Computed values

MACE-MPA-0 (machine-learned potential) run on orthorhombic Cr₄N (Cmmm) finished: formation energy from the elements = -0.16 eV per atom
PBEsol run on tetragonal NaInI₄ (I-4) finished: formation energy from the elements = -0.93 eV per atom
optB88-vdW run on monoclinic Mn₆Bi₃SeS₂ (C2/m) (remark: doubtful: it includes the strain energy of another functional's geometry) finished: formation energy from the elements = -0.04 eV per atom
LDA run on orthorhombic ZrSe (Cmcm) finished: formation energy from the elements = -1.47 eV per atom
PBEsol run on rhombohedral BaPdInSn (R3m) finished: formation energy from the elements = -0.61 eV per atom
SevenNet-l3i5 (machine-learned potential) run on tetragonal Y₂LuInO (P4/mmm) finished: formation energy from the elements = -1.52 eV per atom
PET-OMat-S+D3(BJ) (machine-learned potential) run on triclinic ordered InI₀.₅Cl₀.₅Br₂ (P1) finished: formation energy from the elements = -1.12 eV per atom
PBEsol+D3 run on tetragonal ordered Rb₁.₅K₀.₅Se (P-4m2) finished: formation energy from the elements = -1.23 eV per atom
PBEsol run on orthorhombic TiTaGe₂ (Pmmm) finished: formation energy from the elements = -0.26 eV per atom
SCAN run on cubic IrIn₂ (Fm-3m) finished: formation energy from the elements = -0.27 eV per atom
HSE06 run on Li2SOH2 (Pmn21) finished: formation energy from the elements = -1.19 eV per atom
HSE06+D3(BJ) run on monoclinic BiSbSe₂Te (Cm) finished: formation energy from the elements = -0.30 eV per atom
MS1 run on tetragonal BaIn₂Ga₂ (I4/mmm) finished: formation energy from the elements = -0.47 eV per atom
HSE06 run on cubic TiV₂ (Fd-3m) finished: formation energy from the elements = 0.13 eV per atom
SCAN+rVV10 run on monoclinic HgPb₃Sn₂Te₆ (C2/m) (remark: doubtful: it includes the strain energy of another functional's geometry) finished: formation energy from the elements = -0.24 eV per atom
RPA@r2SCAN run on HfIrRhNi (Pmmm) finished: formation energy from the elements = -0.69 eV per atom
PET-OMAD-S (machine-learned potential) run on hexagonal Sc₆PtAl₂ (P-62m) finished: formation energy from the elements = -0.52 eV per atom
SCAN+rVV10 run on cubic LiBeZrAu (F-43m) finished: formation energy from the elements = -0.48 eV per atom
optB88-vdW run on tetragonal ScSbSe (I4/mmm) finished: formation energy from the elements = -1.03 eV per atom
HSE06+D3(BJ) run on Sn5SiP6 (Cm) (remark: doubtful: it includes the strain energy of another functional's geometry) finished: formation energy from the elements = 0.04 eV per atom
r2SCAN run on monoclinic Ti₂Cu₃ (C2/m) finished: formation energy from the elements = -0.05 eV per atom [experiment: Ti2Cu3 (P4/nmm): formation enthalpy = -46.8 kJ/mol (calorimetry)]
HSE06 run on tetragonal CaZr₂Ni₂ (I4/mmm) finished: formation energy from the elements = -0.11 eV per atom
PET-MAD-S 1.6 (machine-learned potential) run on hexagonal CsAgSe (P6₃/mmc) finished: formation energy from the elements = -0.83 eV per atom
PBEsol run on hexagonal Nb₆CN₅ (P-6m2) finished: formation energy from the elements = -1.16 eV per atom